DFT results

Formula, Symmetry, Theory, Volume [Å³/atom], experiment
CoNiPt14, Amm2, r²SCAN, 15, -
orthorhombic YZn4, "Cmcm, no. 63", r²SCAN, 18, -
cubic WFe4Rh, "F-43m, no. 216", r²SCAN, 12, -
orthorhombic Sc4SBr6, "Pbam, no. 55", r²SCAN+rVV10, 27, -
RbGeCl2F, P21/m, r²SCAN+rVV10, 29, -
tetragonal Ba4Au, "I4_1/amd, no. 141", r²SCAN, 53, -
monoclinic CdP2O6, "C2/c, no. 15", r²SCAN, 14, "volume 13.41 Å³/atom (296 K, diffraction)"
monoclinic Cs3Tb2TmS6, "C2/m, no. 12", r²SCAN+rVV10, 28, -
Pd3Cu12Au, P4/mmm, r²SCAN, 13, -
rhombohedral LaRhIr2Ga4, "R-3m, no. 166", r²SCAN, 17, -
orthorhombic MgBi2, "Cmcm, no. 63", r²SCAN+rVV10, 28, -
tetragonal PtInSb, "P4/nmm, no. 129", r²SCAN, 23, -
trigonal Cu2ScAlO4, "P-3m1, no. 164", r²SCAN, 11, -
MgPd8Sb2, Immm, r²SCAN, 17, -
tetragonal SrLaY2Ru, "P4/mmm, no. 123", r²SCAN, 35, -
monoclinic Ce5Ge3C, "Pm, no. 6", r²SCAN, 24, -
tetragonal Ca2Ni3RhSi4, "P-4m2, no. 115", r²SCAN, 15, -
monoclinic LiCdInO3, "P2_1/m, no. 11", r²SCAN, 12, -
monoclinic C14H12BrNO4, "C2, no. 5", r²SCAN+rVV10, 10, -
tetragonal Ag2FeGeS4, "I-4, no. 82", r²SCAN, 21, -
monoclinic Na2CoV2O4F6·2H2O, "P2_1/c, no. 14", r²SCAN+U, 10, -
hexagonal Mg14CuZn, "P-6m2, no. 187", r²SCAN, 21, -
monoclinic Ca3PtCu3, "C2/m, no. 12", r²SCAN, 22, -
triclinic LaNp4O12, "P-1, no. 2", r²SCAN+U, 17, -